First-principles data

| formula | symmetry | system | functional | remark | result | experimental value |
|---|---|---|---|---|---|---|
| ilmenite-type MgO3Sn | - | - | DFT (PBE) | doubtful | birefringence n∥ − n⊥ relative to the optic axis -0.097 | - |
| ordered Ge0.5Si0.5O2 | #113 | - | DFT (PBE) | - | volume 8.9 Å3/atom | - |
| BiNaSSe | #160 | - | revPBE+D3(BJ) | doubtful: it includes the strain energy of another functional's geometry | ΔEf -0.86 eV/atom | - |
| wurtzite AlN | P63mc | +1.5% uniaxial strain along [11-20] | DFT (PBEsol) | - | lowest zone-center optical phonon frequency (negative if imaginary) 235.2 1/cm; average electronic part of the relative permittivity 4.579 | unstrained AlN (P63mc): electronic permittivity 4.6 |
| LiNaS4Y2 | #2 | P-1 order | DFT (PBEsol) | doubtful: it relaxed to a cell whose proportions differ from the given one's by over 8% | conduction-band effective mass 0.51 mₑ | - |
| Fe2Ni3Pt3 | #115 | -2% biaxial strain in the (001) plane | DFT (PBE) | - | density of states N(E) averaged over approximately EF ± 0.2 eV 0.790 states/eV per atom; electron spin polarization in an energy window around EF -55.76 %; highest spin magnetic moment among all atomic sites 3.118 μB | - |
| Ho2Ir2Mn15 | #166 | - | DFT (PBE) | - | ΔEf -0.05 eV/atom | - |
| AgAsClIn | #24 | -1% biaxial strain in the (001) plane | DFT (PBE) | - | longest Ag–X distance (X = first-shell neighbor) 2.536 Å; strain perpendicular to the (001) plane 0.967 % | - |
| ordered Sn0.5Ge0.5Se | - | freestanding sheet | HSEsol | doubtful | valence band maximum below the vacuum level 5.16 eV | - |
| NNb | #225 | - | DFT (PBE) | - | K0 309 GPa | bulk modulus 292 GPa (single crystal, from measured single-crystal elastic constants) |
| rutile CoF2 | - | -1.6% biaxial strain in the (001) plane | DFT (PBEsol) | - | highest spin magnetic moment among all atomic sites 2.517 μB; E_strain 2.824 meV per atom; mean biaxial stress (tension positive) -2.529 GPa | unstrained CoF2 (P42/mnm): ordered moment 2.57 μB (for Co, at a low temperature) |
| C16 NiZr2 | #140 | - | DFT (r2SCAN) | - | volume 18.3 Å3/atom | volume 18.32 Å³/atom (diffraction) |
| MoReSe4 | #187 | at 1.5 GPa | DFT (LDA) | - | density of states N(E) averaged over approximately EF ± 0.2 eV 0.534 states/eV per atom | - |
| BInN2 | #155 | at 12 GPa | rev-vdW-DF2 | - | change in cell volume -14.04 % | - |
| TaSbS5 | I4mm | - | DFT (PBE) | - | volume 37.6 Å3/atom | - |
| CsCl-type RuSi | #221 | at 3 GPa | DFT (PBEsol) | - | volume 12.2 Å3/atom | - |